Simulation summary

- ZrTaC, (110)-oriented film, ~9 Å thick, indexed on the ordered crystal's axes, outermost C replaced by B: DFT-PBEsol average nearest-neighbour interatomic distance 2.176 Å, geometric thickness (center to center of the outermost atoms) 8.156 Å, separation between a replacement atom and the closest atom in the rest of the thin film 2.175 Å
- BaH2TeO2F4 (Pmn21): SevenNet-0 (machine-learned potential) min. optical phonon freq. at Γ (imag. as negative) 49.23 cm^-1
- RbH4VO2F4 (C2/c), neutral F vacancy (site 1 of 2), 24-atom cell, from the pure elements: DFT-HSE06 (remark: doubtful: it includes the strain energy of another functional's geometry) energy of formation 5.24 eV
- indium zinc sulfide (R3m, no. 160), freestanding sheet, 1-layer-thick film: HSE06+D3(BJ) computed VBM–CBM gap 0.18 eV [measured: ZnIn2S4 (hexagonal layered, P63mc): band gap = 2.88 eV (few layers, 20 layers, optical absorption)]
- Ag3SO4F (P-43m, no. 215), cadmium-on-silver substitution, 1 out of 12: optB88-vdW computed largest spacing between adjacent energy levels near the Fermi level 0.590 eV, computed energy gap between occupied and unoccupied states 0.000 eV
- SrCoO2Br (Cmcm, no. 63), tellurium-on-bromine substitution, 1 out of 6: r²SCAN+rVV10 (remark: doubtful: it includes the strain energy of another functional's geometry) ΔE_sub 2.94 eV
- Pd6AuZn (P4/mmm), neutral Pd-on-Au antisite, 32-atom cell, from the pure elements: MS-PBEl (remark: doubtful: it includes the strain energy of another functional's geometry) energy of formation 0.20 eV
- Cs2CaCl2I2 (I4/mmm), (100) surface, 10.8 Å film: PBEsol+D3(BJ) electron affinity χ 0.91 eV
- KFeFCl2 (P4/mmm), O substituting for F, 1 in 6: PBE0 (remark: doubtful) computed largest spacing between adjacent energy levels near the Fermi level 2.156 eV
- La3Pd2Sn4 (C2/m, no. 12): PET-OMat-S (machine-learned potential) min. optical phonon freq. at Γ (imag. as negative) 33.10 cm^-1
- Hf2TiNbSi8 (Pm, no. 6), neutral vacant silicon site (site 4 of 8), 24-atom supercell, referenced to the pure elements: r²SCAN+SOC (remark: doubtful: it includes the strain energy of another functional's geometry) energy of formation 1.06 eV
- HfNi9Si2 (P4/mmm, no. 123), neutral vacant nickel site (site 2 of 4), 48-atom supercell, referenced to the pure elements: DFT-r2SCAN energy of formation 1.59 eV